DFT results

rev-vdW-DF2 predicts that Sn₂Ge₂Se₃Te (Pm, no. 6) (+1.5% biaxial strain parallel to (001), zero out-of-plane strain) has a strain energy of 2.539 meV/atom and an average in-plane stress (tensile positive) of 1.098 GPa.
PET-OMAD-S (machine-learned potential) predicts that hexagonal GaP (+0.5% [11̄00] uniaxial strain) has a mean atomic volume of 20.2 A^3/atom. Experimentally, unstrained GaP (F-43m) has a volume of 20.24 Å³/atom (diffraction).